Computed values

compound  space group  system  method  remark  result  measured
MnRh2In  P4/mmm  neutral In-on-Rh antisite, under -1% of biaxial strain in the (001) plane, 32-atom cell  DFT (PBEsol)  -  density of states within about 0.4 eV of the Fermi energy 0.547 states/eV per atom; spin polarisation near the Fermi level 42.50 %; total spin moment m_s of the cell 34.52 μB; largest local magnetic moment (spin contribution) 3.624 μB  -
ordered AlP₀.₅As₀.₅  I4̄2d  -  hybrid DFT (HSE06)  -  calculated minimum direct energy gap 2.150 eV  -
RuPdAs(110) surface  F4̄3m  film 6.1 angstroms in thickness  HSEsol+SOC  -  density of states within about 0.2 eV of the Fermi energy 0.365 states/eV per atom  -
ScGeTe₃  P2₁/m  2D sheet, 2L  DFT (r2SCAN)  -  vacuum work function 5.5 eV  -
Sn₃S₄Se₂  C2/m  -  rev-vdW-DF2  -  heat of formation -0.4 eV atom⁻¹  -
HInO2  P213  Cd substituting for In, 1 in 8  DFT (r2SCAN)  -  unit-cell parameter a 5.359 angstrom; avg. dopant–NN distance (6 neighbors) 2.273 angstrom; change in average atomic volume 0.888 %  -
AgAuCl₄  -  2D sheet  DFT (r2SCAN)  -  ionisation energy 7.0 eV  -
TiCuAl  Amm2  Li-on-Cu substitution (site 2 of 3), 1 of 12 replaced  PET-OMat-S (machine-learned potential)  -  substitutional energy 0.8 eV  -
Mg₆TeSe₅  C2/m  -  DFT (PBEsol)  -  G_VRH 41.34 GPa; modulus of elasticity (Hill average) 101.3 GPa; largest normal-mode wavenumber at the simulation cell's Brillouin-zone center 321.1 cm-1; formation energy referenced to the Fm3̄m phases of MgSe and MgTe 16.42 meV per atom; ν (Hill average) 0.225; polycrystalline longitudinal elastic wave velocity v_l 5.162 km s⁻¹  -
La6P5S  C2/m  (010) surface, 6.3 Å film  HSE03  -  vacuum work function 3.2 eV  -
Fe2RhAu  I4/mmm  -  PET-OMat-S (machine-learned potential)  -  bulk elastic modulus 149 GPa  -
InAl₂As₃  P3m1  neutral As vacancy (site 3 of 6), 36-site supercell, all Δμ = 0 relative to the elemental phases  DFT (LDA)  doubtful: it includes the strain energy of another functional's geometry  E_f 4.1 eV  -
chalcopyrite CdGeAs₂  I4̄2d  Sc-on-Cd substitution, 1 of 10 replaced  hybrid DFT (HSE06)  -  calculated largest energy gap near the Fermi level 0.629 eV; calculated highest occupied to lowest unoccupied eigenvalue gap 0.000 eV  undoped CdGeAs2 (I-42d): band gap = 0.57 eV
ordered Hf₂.₅Ti₀.₅Ni₂Zn  I4/mmm  -  PET-OMat-S (machine-learned potential)  -  heat of formation -0.3 eV atom⁻¹  -
ordered SrAl₀.₂₅In₀.₇₅  Pm  -  PET-OMat-S (machine-learned potential)  -  θ_D from the mean sound velocity 177.8 K  -
Au₂Zn₂In(100) surface  I4/mmm  film 9.2 angstroms in thickness  DFT (r2SCAN)  -  vacuum work function 4.3 eV  -
CoNi₃Al₂  P4mm  Zn-on-Al substitution (next to 4 Co and 4 Ni), 1 of 8 replaced  DFT (PBEsol)  -  substitutional energy 1.0 eV  -
Sn₅Ge₈C  Cm  -  DFT (r2SCAN)  -  calculated highest occupied to lowest unoccupied eigenvalue gap 0.000 eV  -
Ni₃Cu₅In₄(101̄0) surface  P3̄m1  film 7.4 angstroms in thickness  hybrid DFT (HSE06)  doubtful: it includes the strain energy of another functional's geometry  specific surface energy 1.3 J m-2  -
SrAgCu₂Sb₂  P3̄m1  -  r2SCAN+SOC  -  density of states within about 0.4 eV of the Fermi energy 0.391 states/eV per atom  -
Sn₆GeSi₅  P3m1  neutral Sn vacancy (site 3 of 6), 36 atoms/cell  DFT (r2SCAN)  doubtful  total spin moment m_s of the cell 0.105 μB; largest local magnetic moment (spin contribution) 0.011 μB  -
ZrTi₂N₃  P3̄m1  -  DFT (r2SCAN)  -  unit-cell parameter a 3.081 angstrom; unit-cell parameter c 15.10 angstrom  -
NiPt(112̄0) surface  P3m1  film 4.0 angstroms in thickness  DFT (LDA)  -  density of states within about 0.2 eV of the Fermi energy 1.961 states/eV per atom; spin polarisation near the Fermi level -68.76 %; largest local magnetic moment (spin contribution) 0.945 μB  -
B2 PdAl  -  -  DFT (r2SCAN)  -  unit-cell parameter a 3.052 angstrom  a = 3.046 Å (CsCl type (B2), high-temperature form, X-ray diffraction)